Calculated properties

At the DD-r²SCANH level, ordered Ti0.5Hf0.5O2 [I41/a] (on the lattice of TiGeO4) shows a calculated Eg (direct) of 6.031 eV.

According to DFT (PBEsol), HfGaZn [Imma] has an electronic DOS in a window of about ±0.2 eV centered on the Fermi energy of 0.555 states/eV per atom, an arithmetic mean of the Voigt and Reuss shear moduli of 85.03 GPa, an E_Hill of 209.2 GPa, a direction-averaged ωp of 3.717 eV, a directionally averaged resistivity–mean free path product of 14.67 10⁻¹⁶ Ω m² and a Poisson's ratio (Voigt–Reuss–Hill average) of 0.230.

At the r²SCAN+rVV10 level, CsAgC2 [P4/mmm] shows a volume per atom of 29.5 Å³ per atom.

At the DFT (PBEsol) level, HfCuAl2 [P4/mmm] shows a directionally averaged resistivity–mean free path product of 13.73 10⁻¹⁶ Ω m², an in-plane ρ0 × λ (⊥ c) of 15.56 10⁻¹⁶ Ω m², a c-axis resistivity scaling figure of merit (ρ0λ) of 11.11 10⁻¹⁶ Ω m², a Poisson's ratio (Voigt–Reuss–Hill average) of 0.236, a polycrystalline longitudinal elastic wave velocity vl of 5.413 km s⁻¹ and a S-wave velocity of the polycrystalline material of 3.181 km s⁻¹.

According to DFT-LDA, NiAs-type NbS (-3% biaxial strain in the (10-10) plane) has a lowest optical-branch frequency at the BZ center (negative for an imaginary mode) of 160.8 cm⁻¹.

In the lab, Cu2HgI4 (I-42m) shows a band gap of 1.96 eV (film, optical measurement). According to HISS, tetragonal Cu2HgI4 has a calculated band gap Eg of 2.43 eV.

According to GFN1-xTB (tight binding), ordered Si0.5Ge0.125Sn0.375 [Pmm2] (+0.8% biaxial strain in the (010) plane) has a volume per atom of 25.9 Å³ per atom.

According to PET-OMAD-S (machine-learned potential), YIn2ScN4 [Pm] has a volume per atom of 15.6 Å³ per atom.

According to DFT (r2SCAN), Li2TlAsO4 [I-42m] has a volume per atom of 13.3 Å³ per atom.

At the DFT (r2SCAN) level, ScAl4As5 [I-4] (remark: without LO-TO splitting) shows a maximum zone-center phonon frequency (no LO-TO splitting) of 344 cm⁻¹.

According to HSE06+D3, ordered InBr2.5Cl0.5 [P1] has a volumetric mass density of 4.330 g cm⁻³, a mean NN distance of 2.633 angstrom, a cell parameter a of 6.831 angstrom, a unit cell dimension b of 6.710 angstrom, a length of lattice vector c of 6.716 angstrom and an average nearest-neighbor distance around Cl (CN = 2) of 2.556 angstrom.

According to PET-MAD-S 1.6 (machine-learned potential), RuCu3 [I4/mmm] has a volume per atom of 12.1 Å³ per atom.

According to PET-OMAD-S (machine-learned potential), Zr3Co [Cmcm] (remark: without LO-TO splitting) has a maximum zone-center phonon frequency (no LO-TO splitting) of 212 cm⁻¹.

According to DFT (PBEsol), KBeAs [P-6m2] (remark: doubtful) has an εs of 9.8.

At the WC level, CsNa2As [Fm-3m] shows an effective mass of electrons of 0.07 m0.

At the DFT (PBEsol) level, GeO2 [Pna21] (+0.5% uniaxial strain along [100]) shows a strain-induced change in total energy of 0.046 meV per atom and an axial stress under uniaxial loading (tensile positive) of 0.189 GPa.

At the hybrid DFT (HSE06) level, Pd2CuGa [P4/mmm] shows an E_form of -0.63 eV per atom.

According to DFT (r2SCAN), B3N2P [I-4m2] (-0.75% biaxial strain in the (110) plane) has a strain along the (110) plane normal of 0.323 %.

According to DFT (r2SCAN), Rb2Sc2F4Br3Cl [I4mm] has an E_form of -3.11 eV per atom.

At the SevenNet-0 (machine-learned potential) level, Y2Ru2Ga [Immm] shows a lowest optical-branch frequency at the BZ center (negative for an imaginary mode) of 80.79 cm⁻¹.

According to hybrid DFT (HSE06), VIrMn [P63/mmc] has a volume per atom of 12.4 Å³ per atom.

At the DFT (PBEsol) level, NbVCN [P-6m2] shows an E_form of -0.68 eV per atom.

According to hybrid DFT (HSE06), CaCu2Se2 [P-3m1] has an E_form of -1.04 eV per atom.

According to DFT (PBEsol), ordered Si0.125Ge0.875 [P3m1] has an E_form of 0.01 eV per atom.